DFT results

## Al₂AsSb in P4̄m2, No. 115
PET-OMat-S (machine-learned potential) results
volume: 26.8 Å³ per atom

## rock-salt ScN
LDA results
bulk modulus: 229 GPa
experimental value: bulk modulus = 221 GPa (powder, synchrotron XRD in a diamond anvil cell to 53.9 GPa)